Cd7(BO3)4 (P21/c) by r2SCAN meta-GGA -> bulk modulus 93 GPa
tetragonal NiTl3 (No. 136) by r2SCAN meta-GGA -> bulk modulus 49 GPa
LaCuTe2 (Pnma) by r²SCAN+rVV10 -> bulk modulus 44 GPa
CoMn2Rh3O8 (R-3m) by r2SCAN meta-GGA -> bulk modulus 191 GPa
hexagonal Ni2Si3 (No. 194) by r2SCAN meta-GGA -> bulk modulus 172 GPa
tetragonal MgNb3Ru4 (No. 139) by r2SCAN meta-GGA -> bulk modulus 228 GPa
monoclinic Sr2Cu(AsO4)2 (No. 12) by r²SCAN+U -> bulk modulus 64 GPa
monoclinic Al4Ge3O12 (No. 12) by r2SCAN meta-GGA -> bulk modulus 208 GPa
D019 YAl3 by r2SCAN meta-GGA -> bulk modulus 74 GPa
cubic Ca2C3 (No. 205) by r²SCAN+rVV10 -> bulk modulus 68 GPa; vs expt.: Ca2C3 (monoclinic C2/m): bulk modulus = 84 GPa (synchrotron powder XRD on decompression)
HfZrO4 (P21/c) by r²SCAN+rVV10 -> bulk modulus 224 GPa
rhombohedral Ag4Mg3TeO8 (No. 166) by r2SCAN meta-GGA -> bulk modulus 117 GPa
rhombohedral Zr5Ta4C5N4 (No. 166) by r2SCAN meta-GGA -> bulk modulus 286 GPa
orthorhombic Pt3Cu2Ga2 (No. 72) by r2SCAN meta-GGA -> bulk modulus 163 GPa
cubic YZr3ON3 (No. 221) by r2SCAN meta-GGA -> bulk modulus 227 GPa
rhombohedral Y2NS (No. 166) by r2SCAN meta-GGA -> bulk modulus 126 GPa